* lead scandium tantalum oxide (Pb2ScTaO6) [Pmm2], at the lattice parameters of Pb2FeTaO6: GW (G0W0@r²SCAN) calculated VBM–CBM gap 3.4 eV
* intermetallic PuRhGa [P-62m]: optB88-vdW (remark: not the ground state) calculated VBM–CBM gap 0.0 eV
* cesium palladium sulfide (Cs2PdS2) [Cmc2_1]: evGW0@r²SCAN calculated VBM–CBM gap 2.7 eV
* vacancy-ordered double perovskite Cs2TeCl6 [Fm-3m]: HSE06 calculated VBM–CBM gap 3.5 eV [experiment: optical gap 2.51 eV (powder, optical absorption edge)]
* magnesium gold fluoride (MgAuF5) [P-1]: r²SCANh calculated VBM–CBM gap 3.7 eV
* Ge2Si [I4/mmm], starting prototype: MoSi2: GFN1-xTB (tight binding) calculated VBM–CBM gap 0.0 eV
* lead hafnium oxide (PbHfO3) [R-3]: PBE0-1/3 calculated VBM–CBM gap 5.2 eV [experiment: PbHfO3 (perovskite, Pbam): band gap 3.4 eV (optical measurement)]
* SrCd5Se6 [C2/m]: HSE06 calculated VBM–CBM gap 1.4 eV
* ordered Si0.5Sn0.5 [P6_3mc], +1% biaxial strain parallel to (0001): B3PW91 calculated VBM–CBM gap 1.0 eV
* CO2 [P4_2/mnm], at 2 GPa: rev-vdW-DF2 calculated VBM–CBM gap 6.5 eV
* La2TiZnAs2O2 [P-4m2], -0.75% [100] uniaxial strain: HSE06 calculated VBM–CBM gap 0.0 eV
* HfH2Se2 [C2/m]: TASK calculated VBM–CBM gap 1.5 eV
* Pb4GeTe5 [R-3m]: r²SCAN0 calculated VBM–CBM gap 1.7 eV
* NaHSe [P2_1/m]: HISS calculated VBM–CBM gap 4.0 eV
* intermetallic TiWAl6 [C2/m]: LDA (VWN) calculated VBM–CBM gap 0.0 eV
* ZrGe2O6 [P-31m]: RS-DDH calculated VBM–CBM gap 5.8 eV